1. CoCrPd2 in No. 123: r2SCAN+SOC DOS within ~0.2 eV of EF 0.925 states/eV per atom, highest spin moment of any atom 3.382 μB, maximum magnitude of the site-projected orbital moment 0.077 μB
2. NiO6Zn5 in No. 12: OFR2 highest spin moment of any atom 1.563 μB
3. delafossite O2PdRh, -3% [11-20] uniaxial strain, lateral dimensions fixed: r2SCAN (remark: without LO-TO splitting) maximum zone-center phonon frequency (no LO-TO splitting) 697 cm-1; vs experiment: unstrained O2PdRh (delafossite, R-3m): highest zone-centre phonon = 664 cm⁻¹ (A1g, highest of Raman-active modes only, Raman scattering)
4. ordered Mn3In0.5Ga0.5C in No. 225, +2% [001] uniaxial strain: HISS DOS within ~0.2 eV of EF 0.123 states/eV per atom, near-EF spin polarization 75.26 %, highest spin moment of any atom 4.048 μB, strain energy Es 3.459 meV per atom, uniaxial tensile stress (negative in compression) 3.552 GPa
5. ordered SnCd2Se0.5Te2.5 in No. 156: r2SCAN wavenumber of the lowest-lying optical phonon at the Brillouin zone centre (negative if imaginary) 21.50 cm-1
6. Ag2InBO4 in I-4: SevenNet-0 (machine-learned potential) (remark: doubtful: the cell is unstable against strain in DFT) bulk elastic modulus 119 GPa
7. Hf3ZrRh2 in P4/mmm: PBEsol elastic stiffness constant C33 192.2 GPa, elastic stiffness constant C44 66.45 GPa, direction-averaged Drude plasma frequency 4.224 eV, ħω_p,ab 4.695 eV, unscreened plasma frequency along c 3.074 eV, ⟨ρλ⟩ (orientational average) 12.14 10⁻¹⁶ Ω m²
8. AgCuHgSnS4 in I-4: PET-OMat-S (machine-learned potential) bulk elastic modulus 56 GPa
9. CuLuO2 in No. 166: DD-RSH-CAM calculated bandgap energy 4.8 eV
10. Ac4N2S3 in No. 12: r2SCANh calculated direct band gap 2.225 eV
11. Hf2N4OSTi2 in No. 38: SCAN+rVV10 calculated bandgap energy 0.9 eV
12. In3N7Sc4 in No. 160: BEEF-vdW heat of formation -0.9 eV atom⁻¹
13. NiZn in No. 166: PBEsol (ρλ)_c 5.950 10⁻¹⁶ Ω m²
14. Ba4LuO10Y3 in No. 8: HSE06 heat of formation -3.2 eV atom⁻¹
15. AuNi5Sn6 in No. 148: PBEsol+DMFT largest long-lived d-shell local moment in the paramagnetic state 0.070 μB, maximum equal-time d-shell moment 0.975 μB, ratio of the quasiparticle effective mass to the band mass 1.202
16. Ga2Al2PSb3 in R3m: r2SCAN wavenumber of the lowest-lying optical phonon at the Brillouin zone centre (negative if imaginary) 42.90 cm-1
17. P2Se in No. 11, ε_biax = -1.5% in the (001) plane: HSE06+D3(BJ) calculated bandgap energy 0.5 eV
18. Cl2ILi in No. 166: HSE03 calculated bandgap energy 3.0 eV
19. AuZn3Zr4 in No. 123: PBEsol (remark: without LO-TO splitting) maximum zone-center phonon frequency (no LO-TO splitting) 189 cm-1
20. Ba3Lu2O6 in No. 139, with the lattice vectors of Ba3In2O6: HSE06 calculated direct band gap 3.861 eV
21. ordered Y2In1.5Ga0.5Se in No. 6: r2SCAN V/N 25 A^3/atom
22. tin(II) telluride (SnTe) in No. 36: rev-vdW-DF2 calculated bandgap energy 0.2 eV; vs experiment: SnTe (rock salt, Fm-3m): band gap = 0.18 eV
23. C4NbZr3 in No. 65: PBEsol EPC constant λ 0.428, mean free path of electrons at 300 K 8.158 nm
24. Al2CTe in No. 122: PBEsol V/N 18 A^3/atom